{"compound": "CdZn3B", "space_group": "P6/mmm", "system": "at 6 GPa", "method": "PBE", "average volume per atom [Å³/atom]": 14.3}
{"compound": "BaCaTi₂O₆ (barium calcium titanium oxide)", "space_group": "Amm2, orthorhombic", "system": "constrained to the BaSrTi₂O₆ lattice", "method": "r2SCAN", "directional harmonic mean hole mass ⟨1/mh*⟩⁻¹ [mₑ]": 1.253}
{"compound": "trirutile MgSb₂O₆", "method": "r2SCAN", "E_f [eV/atom]": -2.03, "lab value": "formation enthalpy -1743 kJ/mol, or -2.007 eV/atom (bystromite (tetragonal), powder, 298.15 K, high-temperature oxide melt solution calorimetry)"}
{"compound": "Fe5Co2Pd2Ni", "space_group": "Amm2", "system": "-1% uniaxial strain along [100]", "method": "EAM (force field)", "remark": "doubtful: it relaxed to a cell whose proportions differ from the given one's by over 8%", "average volume per atom [Å³/atom]": 12.1}
{"compound": "SrAl2HfO6", "space_group": "R32", "method": "LDA", "remark": "doubtful", "directional harmonic mean hole mass ⟨1/mh*⟩⁻¹ [mₑ]": 1.053}
{"compound": "intermetallic Fe₂CuAl", "space_group": "Pmmm, orthorhombic", "method": "MACE-MPA-0 (machine-learned potential)", "average volume per atom [Å³/atom]": 12.2}
{"compound": "PbSiC₂", "space_group": "P3̄m1, trigonal", "system": "constrained to the GeSiC₂ lattice", "method": "rev-vdW-DF2", "mean nearest-neighbor separation [Å]": 1.950, "average distance from the Pb site to its 3 nearest neighbors [Å]": 2.209}
{"compound": "Cu₂ZnZrSe₄ (copper zinc zirconium selenide)", "space_group": "I4̄2m, tetragonal", "method": "PET-MAD-S 1.6 (machine-learned potential)", "bulk elastic modulus [GPa]": 66}
{"compound": "Ga₂YBN₄", "space_group": "Pm, monoclinic", "method": "PW91", "calculated smallest direct gap [eV]": 1.802}
{"compound": "ordered Zr₀.₅Ti₀.₅S₂", "space_group": "P3̄m1, trigonal", "system": "[0001], [11̄00] shear strain component = +1.8%", "method": "PBE+D3(BJ)", "remark": "doubtful: the gap is so narrow that the bands may be crossed or inverted", "calculated bandgap energy [eV]": 0.05}
{"compound": "intermetallic Ni₃In₃Sn₂", "space_group": "Pm, monoclinic", "method": "r2SCAN", "average volume per atom [Å³/atom]": 18.9}
{"compound": "zinc blende GaN", "system": "(110)-plane biaxial strain: -2.4%", "method": "PBE", "average volume per atom [Å³/atom]": 11.5, "lab value": "unstrained GaN (P63mc): volume 11.52 Å³/atom (diffraction)"}
{"compound": "Mo2Se3S", "system": "sheet", "method": "MACE-MPA-0 (machine-learned potential)", "E_f [eV/atom]": -0.73}
{"compound": "La₂RuAlO₆ (lanthanum ruthenium aluminum oxide)", "space_group": "R3̄, rhombohedral", "method": "SevenNet-l3i5 (machine-learned potential)", "C44 [GPa]": 39.65}
{"compound": "As₂S₂Te", "space_group": "I4₁md, tetragonal", "method": "rev-vdW-DF2", "E_f [eV/atom]": -0.03}
{"compound": "zinc blende ZnSe", "space_group": "F4̄3m, cubic", "system": "-1% uniaxial strain parallel to [111]", "method": "PBEsol", "remark": "without LO-TO splitting", "highest-frequency Γ mode without LO–TO splitting [cm^-1]": 213, "lab value": "unstrained ZnSe (zinc blende, F-43m): highest zone-centre phonon 205 cm⁻¹ (powder, 300 K, Raman scattering)"}